Sc₃SnO in P4/mbm, #127 by r²SCAN+rVV10 -> magnetization M 0.0 μB/atom
Cu₂NiO₃ in Pmmn, #59, (100) face, slab: large by RPBE (remark: relaxed again to a volume 9% larger than its try's) -> H adsorption energy (RPBE) -0.981 eV
Zr₅SiSb₃ in P6₃/mcm, #193, (101̄0) face by r²SCAN -> specific surface energy 1.2 J/m²
Ti₂Ge₃Si in C222₁, #20 by r²SCAN -> G 99 GPa, E 237 GPa
Ag2SnTe2Se in Cmc21, Na on Sn's site by the study of a defect in DD-RSH-CAM (with r²SCAN+rVV10's lattice and size correction) -> EA − E_VBM of the defect (DD-RSH-CAM) 0.51 eV, depth of the deepest CTL from the closest band edge (DD-RSH-CAM functional) 0.30 eV
Ba₄Ag₃In in Pmm2, #25 by r²SCAN -> incompressibility 23 GPa
Ba₃O in Cmme, #67, (010) face by LDA -> specific surface energy 0.3 J/m²
Sb₃AsSe₆ in P2₁/m, #11 by HSE06+D3 -> magnetization M 0.0 μB/atom
orthorhombic ZnTa₂O₆, Fᵢ by the study of a defect (r²SCAN, against HSE06's band edges) -> defect formation energy at mid-gap under the most favorable growth conditions 2.46 eV, interstitial incorporation energy of fluorine from its elemental phase, with the Fermi level at the centre of the band gap -0.32 eV
Mg2Sc3CrS8 in R-3m by r²SCAN -> magnetization M 0.0 μB/atom
CaMg2Ni9 in R-3m by r²SCAN -> heat of formation -0.1 eV/atom
SnB2O3F2 in P31m by r²SCAN+rVV10 -> crystallographic density Dx 4.60 g/cm^3, E_compound − E_competing phases -32 meV atom⁻¹, cohesive energy (E_coh) 5.87 eV/atom
Cs₃Bi₇Se₁₂ in Cm, #8 by r²SCAN -> atomic volume 34 Å3/atom; vs observed: volume 33.29 Å³/atom (293 K, diffraction)
Ca₆PbO₈ in Fm3̄m, #225, (100) face by r²SCAN -> specific surface energy 0.8 J/m²
TiTa₈ in I4/mmm, #139 by r²SCAN+rVV10 -> G 54 GPa, E 149 GPa
ZrNbGa in I4/mmm, #139, (001) face by r²SCAN+rVV10 -> specific surface energy 1.9 J/m²
Mg₃BN₃ in P4/mmm, #123, Hᵢ by r²SCAN, against HSE06's band edges -> E_f(H_i⁺, EF = E_VBM) -0.22 eV
Pr₂InGe₂ in P4/mbm, #127 by r²SCAN -> atomic volume 25 Å3/atom; vs observed: volume 24.66 Å³/atom (diffraction)
TiBi₂ in I4/mcm, #140 by r²SCAN -> incompressibility 72 GPa
YMoN3 in C2/c by HSE06 -> heat of formation -0.9 eV/atom
HgZn2Te2Se in Cmc21 by the study of doping limits (r²SCAN+rVV10, against HSE06's band edges) -> n-type dopability limit below the conduction-band minimum (CBM) 0.14 eV, p-type pinning energy relative to the VBM -0.40 eV, larger of the n-type and p-type doping limits 0.14 eV
ZrNb₃C₄ in R3̄m, #166 by r²SCAN+rVV10, Reuss's bound at 300 K -> r2SCAN-calculated K_Reuss at 300 K 284.9 GPa
ZnGa2SiAs4 in I-42m, (211) surface by r²SCAN -> specific surface energy 0.8 J/m²
hexagonal LiZnSb, (101̄0) face by r²SCAN (remark: perhaps lowered by a distortion) -> specific surface energy 0.5 J/m²
NaYIrO₄ in Pnma, #62, (010) face by r²SCAN -> specific surface energy 1.3 J/m²
Ni₁₅Zn₄Ge in P4/mmm, #123, (100) face by r²SCAN -> specific surface energy 2.1 J/m²
K₆PdSi₂ in R3̄m, #166 by r²SCAN -> magnetization M 0.0 μB/atom
BaSrHfZrO6 in F-43m by r²SCAN -> ion-clamped dielectric constant (r²SCAN) 4.27
GeIr₂O₆ in C2/m, #12 by r²SCAN+rVV10 -> G 147 GPa, E 373 GPa
Sc₄TcGa in F4̄3m, #216 by r²SCAN -> magnetization M 0.0 μB/atom
Lu4Zr3O12 in P-1 by r²SCAN -> magnetization M 0.0 μB/atom
Li₂ZrN₂ in P3̄m1, #164 by HSE06 -> atomic volume 10 Å3/atom